GLLB-SC predicts that a sheet of InSe has a computed E_gap of 2.90 eV.
HSEsol predicts that NbAlO4 [#115] has a computed E_gap of 3.43 eV.
DFT (PBEsol) gives Fe2BiLaO6 [#155] ((0001) in-plane biaxial strain of -0.8%) a computed E_gap of 0.00 eV. Measurements on unstrained Fe2BiLaO6 (orthorhombic perovskite, Pnma) find a band gap of 2.17 eV (ceramic, UV-Vis-NIR diffuse reflectance).
r2SCAN+D3(BJ) predicts that LaYAl2O6 [R32] (+2.4% uniaxial strain along [11-20]) (remark: doubtful: the cells may differ in a second way, such as a distortion that only some of them made, so their differences needn't come from the stated change) has a computed E_gap of 4.83 eV.